Calculated properties

With AK13, we obtain for a Si atom occupying a Ge lattice site in tetragonal Y₆ZnGeN₈ (space group P4̄2m, No. 111) (1 in every 4 substituted) a computed largest energy gap near the Fermi level of 1.427 eV and a computed energy gap between occupied and unoccupied states of 1.427 eV.
With r2SCAN+D3(BJ)-ATM, we obtain for a sheet of CuI a computed largest energy gap near the Fermi level of 2.622 eV and a computed energy gap between occupied and unoccupied states of 2.622 eV.
Calculations on a Cs atom occupying a Rb lattice site in monoclinic Rb₂PdCl₄F₂ (space group C2/m, No. 12) (1 in every 8 substituted) with HSE yield a computed largest energy gap near the Fermi level of 2.658 eV and a computed energy gap between occupied and unoccupied states of 2.658 eV.
With vdW-DF-C09, we obtain for a neutral Sc-on-Zn antisite (site 1 of 2) in rhombohedral ScZn₂BiO₆ (space group R3, No. 146) (calculated in a cell of 40 atoms) a computed largest energy gap near the Fermi level of 2.382 eV and a computed energy gap between occupied and unoccupied states of 0.000 eV.
With SOGGA, we obtain for trigonal ScPbIO₆ (space group P312, No. 149) a computed largest energy gap near the Fermi level of 1.941 eV and a computed energy gap between occupied and unoccupied states of 1.941 eV.
Calculations on trigonal WMoS₂Se₂ (space group P3m1, No. 156) with HSE06+D3(BJ) yield a computed largest energy gap near the Fermi level of 1.135 eV and a computed energy gap between occupied and unoccupied states of 1.135 eV. Experimentally, WMoS2Se2 (alloy, P63/mmc) has an optical gap of 1.74 eV (nanostructure, UV-Vis absorbance).
With optB86b-vdW, we obtain for RbKMg2H6 (space group P4/mmm) a computed largest energy gap near the Fermi level of 2.505 eV and a computed energy gap between occupied and unoccupied states of 2.505 eV.
With HSE, we obtain for a neutral Sr-on-Tl antisite (site 2 of 2) in rhombohedral SrTl₂SnCl₆ (space group R3, No. 146) (calculated in a cell of 30 atoms) a computed largest energy gap near the Fermi level of 1.968 eV, a computed energy gap between occupied and unoccupied states of 1.655 eV, a total magnetic moment per cell of 1 μB and a maximum site-projected spin moment of 0.298 μB.
With HSE, we obtain for the neutral Si vacancy (site 1 of 4) in tetragonal ordered Ge₀.₃Si₀.₇ (space group I4̄m2, No. 119) (calculated in a cell of 50 atoms) a computed largest energy gap near the Fermi level of 0.403 eV and a computed energy gap between occupied and unoccupied states of 0.000 eV. Experimentally, Ge0.3Si0.7 (alloy, amorphous) has an optical gap of 1.5 eV (film, hydrogenated (a-SiGe:H), Tauc plot).
With HSE, we obtain for Ba5Hf4S13 (space group I4/mmm) a computed largest energy gap near the Fermi level of 1.421 eV and a computed energy gap between occupied and unoccupied states of 1.421 eV.
With HSE, we obtain for Sb substituting for Te (site 1 of 3) in Cd7S3SeTe3 (space group Cm) (1 in 9) (remark: doubtful) a computed largest energy gap near the Fermi level of 0.275 eV.
Calculations on a Mo atom occupying a Ti lattice site in tetragonal strontium titanium trioxide (space group I4/mcm, No. 140) (1 in every 8 substituted) with PBE0 yield a computed largest energy gap near the Fermi level of 1.726 eV, a computed energy gap between occupied and unoccupied states of 1.667 eV, a total magnetic moment per cell of 2 μB and a maximum site-projected spin moment of 1.118 μB. Measurements on undoped SrTiO3 (perovskite, I4/mcm) find a band gap of 3.22 eV (single crystal, 8 K, photoluminescence).
With HSE, we obtain for a La atom occupying a Mg lattice site (site 1 of 2) in monoclinic MgCd₂ZnO₄ (space group Cm, No. 8) (1 in every 4 substituted) a computed largest energy gap near the Fermi level of 1.782 eV and a computed energy gap between occupied and unoccupied states of 0.000 eV.
With AM05, we obtain for a Pb atom occupying an In lattice site (site 2 of 2) in orthorhombic Sc₃In₂AlN₆ (space group Amm2, No. 38) (with 25% lead) a computed largest energy gap near the Fermi level of 0.791 eV and a computed energy gap between occupied and unoccupied states of 0.000 eV.
With r2SCAN50, we obtain for a Fe atom occupying an In lattice site in monoclinic InNbO₄ (indium orthoniobate) (space group P2/c, No. 13) (1 in every 4 substituted) a computed largest energy gap near the Fermi level of 7.892 eV, a computed energy gap between occupied and unoccupied states of 7.892 eV, a total magnetic moment per cell of 5 μB and a maximum site-projected spin moment of 4.457 μB.
With DD-r2SCANH, we obtain for Bi substituting for As in LiFeAs2O7 (space group C2) (1 in 6) a computed largest energy gap near the Fermi level of 3.388 eV, a computed energy gap between occupied and unoccupied states of 3.388 eV, a total magnetic moment per cell of 15 μB and a maximum site-projected spin moment of 4.292 μB.
With HSE, we obtain for monoclinic In₃GaAl₄N₈ (space group Cm, No. 8) a computed largest energy gap near the Fermi level of 2.293 eV and a computed energy gap between occupied and unoccupied states of 2.293 eV.
Calculations on a neutral Te-on-Se antisite (site 3 of 3) in Hf5S5Se3Te2 (space group Cm) (30-atom cell) with r²SCAN yield a computed largest energy gap near the Fermi level of 0.250 eV and a computed energy gap between occupied and unoccupied states of 0.250 eV.
With r²SCAN, we obtain for a Ni atom occupying a vanadium lattice site (site 1 of 2) in rhombohedral V₂CrGaO₆ (space group R3, No. 146) (1 in every 8 substituted) a computed largest energy gap near the Fermi level of 0.592 eV and a computed energy gap between occupied and unoccupied states of 0.000 eV.
With HISS, we obtain for Cr3Mn3O8 (space group C2/m) (remark: not the ground state) a computed largest energy gap near the Fermi level of 3.105 eV, a computed energy gap between occupied and unoccupied states of 3.105 eV and a maximum site-projected spin moment of 4.274 μB.
With HSE, we obtain for a N atom occupying a S lattice site in tetragonal ReSSe (space group I4̄m2, No. 119) (1 in every 8 substituted) a computed largest energy gap near the Fermi level of 0.887 eV and a computed energy gap between occupied and unoccupied states of 0.000 eV. As measured, undoped ReSSe (alloy, P-1) has an optical gap of 1.39 eV (exciton peak in optical absorption).
Calculations on K3NaS2O8 (space group P-3m1) with SCAN yield a computed largest energy gap near the Fermi level of 6.228 eV and a computed energy gap between occupied and unoccupied states of 6.228 eV.
Calculations on tetragonal AgInTe₂ (silver indium ditelluride) (space group I4̄2d, No. 122) with r2SCANh yield a computed largest energy gap near the Fermi level of 1.085 eV and a computed energy gap between occupied and unoccupied states of 1.085 eV. When it is measured, the band gap is 0.96 eV.
With HSE06+D3(BJ), we obtain for V substituting for Hf (site 4 of 4) in Hf2S3Se (space group P3m1) (1 in 12) (remark: doubtful: the moment doesn't fit the electron count, so bands are partly filled on this k-mesh) a computed largest energy gap near the Fermi level of 1.059 eV, a computed energy gap between occupied and unoccupied states of 0.000 eV, a total magnetic moment per cell of 2 μB and a maximum site-projected spin moment of 1.833 μB.
Calculations on the neutral O vacancy (site 2 of 3) in monoclinic ordered Sn₀.₂₅Ge₀.₇₅O₂ (space group C2/m, No. 12) (calculated in a cell of 36 atoms) with LDA yield a computed largest energy gap near the Fermi level of 1.789 eV and a computed energy gap between occupied and unoccupied states of 1.789 eV.
With HSE, we obtain for Ba2LaRuO6 (space group P-1) (remark: not the ground state) a computed largest energy gap near the Fermi level of 2.230 eV, a computed energy gap between occupied and unoccupied states of 2.230 eV and a maximum site-projected spin moment of 2.202 μB. Experiment gives Ba2LaRuO6 (P-1) an ordered moment of 1.96 μB (powder, for Ru, neutron diffraction).
With HSE, we obtain for a neutral Sn-on-Cd antisite in rhombohedral CdSnO₃ (cadmium metastannate) (space group R3c, No. 161) (calculated in a cell of 40 atoms) a computed largest energy gap near the Fermi level of 1.565 eV and a computed energy gap between occupied and unoccupied states of 1.056 eV. Measurements on undoped CdSnO3 (perovskite) find a band gap of 3.0 eV.
Calculations on tetragonal AgAl₃As₂Te₂ (space group P4̄m2, No. 115) with HISS yield a computed largest energy gap near the Fermi level of 1.816 eV and a computed energy gap between occupied and unoccupied states of 1.816 eV.
With LDA, we obtain for Sb substituting for Sc in scheelite-type ScVO4 (space group I41/a) (1 in 4) a computed largest energy gap near the Fermi level of 1.571 eV and a computed energy gap between occupied and unoccupied states of 1.571 eV. As measured, undoped ScVO4 (I41/amd) has an optical gap of 3.49 eV (77 K, lowest band of the luminescence excitation spectrum).
With rev-vdW-DF2, we obtain for cubic HfAuIn (space group F4̄3m, No. 216) a computed largest energy gap near the Fermi level of 0.410 eV and a computed energy gap between occupied and unoccupied states of 0.410 eV.
With HSE, we obtain for a neutral H interstitial in MnF2 (space group Pbcn) (24-atom cell) a computed largest energy gap near the Fermi level of 3.518 eV, a computed energy gap between occupied and unoccupied states of 3.518 eV, a total magnetic moment per cell of 1 μB and a maximum site-projected spin moment of 4.454 μB. In experiments on undoped MnF2 (rutile, P42/mnm), the band gap is 9.0 eV.
With HSE, we obtain for a neutral Zn-on-Ga antisite (next to 2 N) in orthorhombic Zn₃Ga₂Si₃N₈ (space group Cmm2, No. 35) (calculated in a cell of 32 atoms) (remark: doubtful) a computed largest energy gap near the Fermi level of 1.036 eV, a total magnetic moment per cell of 0.500 μB and a maximum site-projected spin moment of 0.217 μB.